Simulation summary

With r2SCAN, we obtain for LaP5 (space group P21/m) a magnetic moment of 0.0 μB per atom. With r2SCAN, we obtain for La5CuS4 (space group Cm) a largest atomic moment of 0.15 μB, a magnetisation of 0.00 T, a size of the spin polarisation at Fermi level of 0.0 % and a lead of parallel spins over the best other order of -7 meV per magnetic atom. Calculations on K2CuNbS4 (space group Fddd) with r2SCAN yield a density of 2.85 g/cm³, an energy above competing phases of 7 meV/atom and a cohesive energy of 4.21 eV/atom. With r2SCAN, we obtain for Li2GeO3 (space group P21/c) a calculated band gap of 4.4 eV. Measurements on Li2GeO3 (Cmc21) find an optical gap of 6.0 eV. With r2SCAN, we obtain for Ti2CoGa (space group F-43m) a formation energy of -0.3 eV per atom. Calculations on NaAuH2 (space group R-3m) with r2SCAN yield a formation energy of -0.2 eV per atom. With r2SCAN, we obtain for LuZnGe (space group P6_3/mmc) a shear modulus of 61 GPa and a Young's modulus of 149 GPa. With PBE, we obtain for Sr4V3O9 (space group Immm) a formation energy of -2.6 eV per atom. With r2SCAN, we obtain for SrLaCoO4 (space group I4mm) a formation energy of -2.7 eV per atom. Calculations on CsAuP2 (space group C2/m) with r2SCAN+rVV10 yield a volume of 29 Å³ per atom. Calculations on URuGa (space group P-62m) with r2SCAN yield a density of 12.36 g/cm³, an energy above competing phases of -26 meV/atom, a cohesive energy of 5.32 eV/atom and a states at Fermi level of 0.94 per eV per atom. With PBE, we obtain for LiSc2Ag (space group P4/nmm) a formation energy of -0.1 eV per atom. Calculations on Sr2Cu3O4Br2 (space group I4/mmm) with r2SCAN+rVV10 yield a density of 4.96 g/cm³ and a cohesive energy of 4.47 eV/atom. With r2SCAN0, we obtain for Li2HfF6 (space group P-31m) a formation energy of -3.8 eV per atom. With PBE, we obtain for Mn3Si2O5(OH)4 (space group P31m) a formation energy of -1.7 eV per atom. With r2SCAN, we obtain for Ra2AcTaO6 (space group I4/m) a volume of 17 Å³ per atom. With r2SCAN+rVV10, we obtain for Cu2ZnMn3O8 (space group R-3m) a largest atomic moment of 2.65 μB, a magnetisation of 0.75 T and a lead of parallel spins over the best other order of 2.4 meV per magnetic atom. With r2SCAN+rVV10, we obtain for AgAl2Te3I (space group Cm) a calculated band gap of 1.6 eV. Calculations on Zr2RuPtSb2 (space group Pmc2_1) with r2SCAN yield a formation energy of -0.8 eV per atom. Calculations on Au3P3H4 (space group C2/c) with HSE06 yield a calculated band gap of 2.9 eV. Calculations on NaCaBi (space group P4/nmm) with r2SCAN+rVV10 yield a density of 4.21 g/cm³ and a cohesive energy of 2.68 eV/atom. Calculations on ThCr2Si2-type TlCo2Se2 with r2SCAN yield a net moment per magnetic atom with spins free to turn of 0.00 μB. With r2SCAN, we obtain for KC2N3 (space group R3) a formation energy of -0.2 eV per atom. With r2SCAN+rVV10, we obtain for ordered ZrBr1.5Cl1.5 (space group P-62m) a volume of 29 Å³ per atom. Calculations on NiAs-type MgTe with PBE yield a formation energy of -0.8 eV per atom. Experimentally, MgTe (P63mc) has a formation enthalpy of -208 kJ/mol (powder, tabulated experimental enthalpy). Calculations on ScGaO3 (space group R3c) with PBE yield a magnetic moment of 0.0 μB per atom. With HSE06, we obtain for Cs2Hg5Cl12 (space group C2/m) a calculated band gap of 3.6 eV. Calculations on CrOs4 (space group P6_3/mmc) with r2SCAN yield a largest atomic moment of 2.43 μB, a magnetisation of 0.00 T, a size of the spin polarisation at Fermi level of 0.0 % and a lead of parallel spins over the best other order of -154 meV per magnetic atom. Calculations on VOBr2 (space group Ama2) with r2SCAN+U yield a volume of 23 Å³ per atom. Calculations on NaBiTi2O6 (space group P4mm) with r2SCAN+rVV10 yield a shear modulus of 41 GPa. Calculations on BeCoF4 (space group I-4) with r2SCAN+U yield a calculated least direct gap of 4.64 eV. Calculations on WIrP (space group P-62m) (NM calculation) with r2SCAN yield a bulk modulus of 278 GPa.